DFT results

| Crystal | Symmetry | System | Method | Volume [Å³ per atom] | experiment |
|---|---|---|---|---|---|
| La2IrSn4 | Amm2 | - | DFT (PBEsol) | 26.0 | - |
| ordered GeS₀.₂₅Se₀.₇₅ | Cm, No. 8 | - | r²SCAN+rVV10 | 22.9 | - |
| LaSnAlTiO6 | F-43m | - | TPSS | 11.5 | - |
| BaMgNa₂O₈P₂ | P-3, No. 147 | -1.5% biaxial strain in the (0001) plane | PET-MAD-S 1.6 (machine-learned potential) | 11.9 | unstrained BaMgNa2O8P2 (P-3): volume 12.17 Å³/atom (diffraction) |
| NiPt | Pm-3m, No. 221 | - | PET-OMat-S (machine-learned potential) | 13.3 | - |
| tetragonal CuZr₂ | - | - | DFT (PBEsol) | 18.7 | volume 19.33 Å³/atom (diffraction) |
| PbTe₂Zn | R3m, No. 160 | - | DFT (r2SCAN) | 36.9 | - |
| C54 niobium disilicide | - | - | PET-MAD-S 1.6 (machine-learned potential) | 14.5 | NbSi2 (P6222): volume 14.60 Å³/atom (diffraction) |
| NbO₆PbSnZr | Imm2, No. 44 | +3% uniaxial strain along [100] | DFT (r2SCAN) | 14.2 | - |
| ordered SrHf₀.₅Zr₀.₅O₃ | P4/mmm, No. 123 | - | DFT (PBE) | 14.4 | - |
| FeNi₂ | I4/mmm, No. 139 | - | PET-OMat-S (machine-learned potential) | 11.0 | - |
| ordered ZnSe₀.₅Te₀.₅ | P3m1, No. 156 | +1% biaxial strain in the (10-10) plane | Stillinger-Weber (force field) | 25.9 | - |
| Cu₂LaRh₂Sm | Imm2, No. 44 | - | DFT (PBEsol) | 17.3 | - |
| GaAl3AsSb3 | Cm | -1% biaxial strain in the (100) plane | PET-OMAD-S (machine-learned potential) | 27.0 | - |
| chalcopyrite magnesium silicon nitride | - | -1% uniaxial strain along [001] | revPBE | 11.0 | - |
| VSSe | P3m1 | +1.6% biaxial strain in the (0001) plane | PBE+D3(BJ) | 17.7 | - |